First-principles data

With PET-OMat-S (machine-learned potential), we obtain for rhombohedral Pd$_{2}$Ir$_{7}$La$_{3}$ (R$\bar{3}$m) a volume of 19 Å3/atom.
With DFT (PBEsol), we obtain for tetragonal SnZn$_{2}$Se$_{4}$ (I$\bar{4}$) a volume of 25 Å3/atom.
Calculations on monoclinic Ge$_{3}$Si$_{4}$C$_{3}$ (Cm) ((100) plane strained biaxially by +0.5%) with GFN1-xTB (tight binding) yield a volume of 16 Å3/atom.
Calculations on tetragonal Nb$_{5}$Te$_{4}$ (I4/m) ([001] axis strained uniaxially by +1%) with DFT (PBEsol) yield a volume of 21 Å3/atom. When unstrained Nb5Te4 (I4/m) is measured, the volume is 21.63 Å³/atom (diffraction).
Calculations on triclinic Pb$_{3}$MgTeS$_{2}$Se (P1) (at a pressure of 1.5 GPa) with PET-MAD-S 1.6 (machine-learned potential) yield a volume of 27 Å3/atom.
Calculations on C6F4Cl2 (P21/c) with rVV10 yield a volume of 15 Å3/atom.
Calculations on InGaSSe (P3m1) with r2SCAN+D3(BJ) yield a volume of 25 Å3/atom.
Calculations on monoclinic V$_{3}$MgO$_{8}$ (C2/m) with DFT (PBEsol) yield a volume of 12 Å3/atom.
Calculations on orthorhombic V$_{2}$S$_{5}$ (Pmmn) with HSE06+D3 yield a volume of 26 Å3/atom.
With PET-OMAD-S (machine-learned potential), we obtain for BaMgAgGa (R3m) (+2.4% uniaxial strain along [0001]) a volume of 28 Å3/atom.
With r2SCAN meta-GGA, we obtain for cubic AlCoRhMn (F$\bar{4}$3m) a volume of 13 Å3/atom.
With SevenNet-0 (machine-learned potential), we obtain for rhombohedral VCoTi$_{2}$Si$_{2}$ (R3m) a volume of 14 Å3/atom.
Calculations on CaNiSi2 (P63/mmc) with r2SCAN meta-GGA yield a volume of 17 Å3/atom.
With SevenNet-l3i5 (machine-learned potential), we obtain for tetragonal NiPt$_{2}$CoFe$_{6}$ (P4mm) (at a pressure of 5 GPa) a volume of 12 Å3/atom.
With SOGGA, we obtain for A15 IrNb$_{3}$ a volume of 17 Å3/atom. Measurements on IrNb3 (Pm-3n) find a volume of 16.92 Å³/atom (diffraction).
Calculations on Ge2Si5C (P3m1) (at 3 GPa) with GFN1-xTB (tight binding) yield a volume of 19 Å3/atom.